First-principles data

## trigonal ZnSe (P3m1)
r²SCAN results
electron effective mass: 0.13 mₑ
lab value: ZnSe (phase not stated): electron mass 0.17 m_e (300 K, zincblende and wurtzite not distinguished)

## trigonal AlGaInAs3 (P3m1), -1.5% biaxial strain in the (0001) plane
MACE-MPA-0 (machine-learned potential) results
volume per atom: 25.0 Å^3/atom

## SiO2 (C2/m)
PET-OMat-S (machine-learned potential) results
volume per atom: 9.3 Å^3/atom
lab value: SiO2 (P3221): volume 12.58 Å³/atom (298 K, diffraction)

## rhombohedral GaInSeTe (R3m), -3% biaxial strain in the (0001) plane
PBE+D3(BJ) results
remark: without LO-TO splitting
highest Γ-point phonon frequency: 258 1/cm